Computed values

Formula & Symmetry & Case & observed & Method & Result \\
\hline
zinc orthosilicate-III & - & -1% isotropic strain within the (010) plane & - & r2SCAN & ΔE vs. the undeformed cell 0.943 meV atom⁻¹; half-trace of the in-plane stress tensor (compression negative) -1.224 GPa \\
manganese aluminium boride MAB phase & Cmmm & - & volume = 9.35 Å³/atom (diffraction) & PET-OMat-S (machine-learned potential) & mean atomic volume 9.0 Å³ per atom \\